We ran r2SCAN on an Ag-for-Mg substitution in Cr3InMg2S8 in R-3m, no. 166 (1 out of 4) (remark: not the ground state) and found that its a-axis lattice constant is 7.237 Å, its c is 18.25 Å, its average distance from the dopant site to its 4 nearest neighbors is 2.495 Å and its change in cell volume per atom is -0.144 %.

When a Pb-for-vanadium substitution in karelianite (O3V2) (1 out of 16) is calculated with r2SCAN, the a-axis lattice constant is 5.066 Å, the c is 13.91 Å, the average distance from the dopant site to its 6 nearest neighbors is 2.404 Å and the change in cell volume per atom is 3.018 %.

We ran r2SCAN on Y4CNO2 in I4/mmm and found that its a-axis lattice constant is 4.910 Å and its c is 9.740 Å.

We ran r2SCAN on LaIr2GaGe in P4/nmm and found that its a-axis lattice constant is 4.224 Å, its c is 10.50 Å, its volumetric mass density is 11.80 g cm⁻³, its nearest-neighbor distance averaged over all atoms is 2.648 Å and its minimum nearest-neighbour distance is 2.493 Å.

We ran PBEsol on Se substituting for Te (3-fold site) in In2Te3 in Cm (1 in 21) and found that its a-axis lattice constant is 7.512 Å, its lattice constant b is 13.05 Å, its c is 4.342 Å, its average distance from the dopant site to its 3 nearest neighbors is 2.666 Å and its change in cell volume per atom is -0.854 %.

We ran r2SCAN on a Te-for-S substitution (site 2 of 2) in Cu2MgS3SeSi in Cm, no. 8 (1 out of 12) and found that its a-axis lattice constant is 7.792 Å, its lattice constant b is 7.790 Å, its c is 6.495 Å, its average distance from the dopant site to its 4 nearest neighbors is 2.572 Å and its change in cell volume per atom is 2.604 %.

When CoNbSi in F-43m, no. 216 is calculated with r2SCAN, the a-axis lattice constant is 5.599 Å.

We ran r2SCAN on a Ge-for-Sn substitution in AgAuSn4 in C2/m, no. 12 (1 out of 16) and found that its a-axis lattice constant is 6.698 Å, its lattice constant b is 6.687 Å, its c is 6.758 Å, its average distance from the dopant site to its 10 nearest neighbors is 3.141 Å and its change in cell volume per atom is -1.037 %.

When a Si-for-Se substitution in hexagonal CdSe (1 out of 18) is calculated with r2SCAN, the a-axis lattice constant is 4.338 Å, the c is 7.084 Å, the average distance from the dopant site to its 4 nearest neighbors is 2.606 Å and the change in cell volume per atom is 0.004 %.

We ran r2SCAN on Ba2HO6Os in Cm, no. 8 (remark: not the ground state) and found that its a-axis lattice constant is 8.006 Å, its lattice constant b is 9.054 Å and its c is 5.479 Å.

We ran r2SCAN on a Fe-for-Mn substitution (site 1 of 2) in Mn2W in P63/mmc, no. 194 (1 out of 24) and found that its a-axis lattice constant is 4.668 Å, its c is 7.703 Å, its average distance from the dopant site to its 6 nearest neighbors is 2.379 Å and its change in cell volume per atom is -0.155 %.

When a Si-for-C substitution in Al2CNb3 in P4132, no. 213 (1 out of 4) is calculated with r2SCAN, the a-axis lattice constant is 7.204 Å, the average distance from the dopant site to its 6 nearest neighbors is 2.441 Å and the change in cell volume per atom is 4.668 %.

When an Ag-for-Ti substitution (site 1 of 2) in Ni3Ti-type Pt3Ti (1 out of 8) is calculated with r2SCAN, the a-axis lattice constant is 5.553 Å, the c is 9.079 Å, the average distance from the dopant site to its 12 nearest neighbors is 2.813 Å and the change in cell volume per atom is 0.527 %.

We ran r2SCAN on a Zr-for-Sc substitution (6-fold site) in CoGeSc2Si in C2/m, no. 12 (1 out of 12) and found that its a-axis lattice constant is 9.906 Å, its lattice constant b is 3.943 Å, its c is 9.536 Å, its average distance from the dopant site to its 6 nearest neighbors is 2.832 Å and its change in cell volume per atom is -0.134 %.

When Nb3Ni in Pm-3n, no. 223 is calculated with r2SCAN, the a-axis lattice constant is 5.070 Å.

When S6Se2Sn3Zr in P3m1, no. 156 is calculated with r2SCAN+D3(BJ), the a-axis lattice constant is 3.697 Å and the c is 24.12 Å.

We ran r2SCAN on a N-for-O substitution (site 4 of 4) in BaHf2O6Pb in Pmm2, no. 25 (16.7% N-doped) and found that its a-axis lattice constant is 4.151 Å, its lattice constant b is 8.570 Å, its c is 4.136 Å, its average distance from the dopant site to its 2 nearest neighbors is 2.225 Å and its change in cell volume per atom is 2.841 %.

We ran r2SCAN on a Ba-for-Cs substitution in CsCu2P2Rb3 in Pm, no. 6 (1 out of 4) and found that its a-axis lattice constant is 6.553 Å, its lattice constant b is 5.949 Å, its c is 6.393 Å, its average distance from the dopant site to its 16 nearest neighbors is 3.809 Å and its change in cell volume per atom is -2.230 %.

When a Ge-for-Sb substitution (site 2 of 3) in AsGa3InSb3 in Pm, no. 6 (1 out of 12) is calculated with r2SCAN, the a-axis lattice constant is 7.107 Å, the lattice constant b is 4.256 Å, the c is 7.493 Å, the average distance from the dopant site to its 4 nearest neighbors is 2.506 Å and the change in cell volume per atom is -1.625 %.

Measurements on MoO4Zn (P2/c) find a = 4.698, b = 5.738, c = 4.896 Å (single crystal, 293 K, single-crystal X-ray diffraction, on the paper's own axes). When monoclinic MoO4Zn is calculated with HSE06, the a-axis lattice constant is 4.700 Å, the lattice constant b is 5.781 Å and the c is 4.855 Å.

When Ni substituting for Pt in A15 Nb3Pt in Pm-3n (12.5% Ni) is calculated with r2SCAN, the a-axis lattice constant is 5.160 Å, the average distance from the dopant site to its 12 nearest neighbors is 2.844 Å and the change in cell volume per atom is -0.635 %.

When AgAl9CuPt in P4mm, no. 99 is calculated with r2SCAN, the a-axis lattice constant is 2.813 Å and the c is 23.33 Å.

We ran PBEsol on a Br-for-At substitution (22-fold site) in AtBaH2 in Cm, no. 8 (1 out of 8) and found that its a-axis lattice constant is 6.497 Å, its lattice constant b is 6.529 Å, its c is 10.38 Å, its average distance from the dopant site to its 22 nearest neighbors is 4.113 Å and its change in cell volume per atom is -0.872 %.

When a N-for-C substitution in CGe3Si4 in I-42m, no. 121 (1 out of 8) is calculated with r2SCAN, the a-axis lattice constant is 5.265 Å, the c is 10.30 Å, the average distance from the dopant site to its 4 nearest neighbors is 1.952 Å and the change in cell volume per atom is -0.158 %.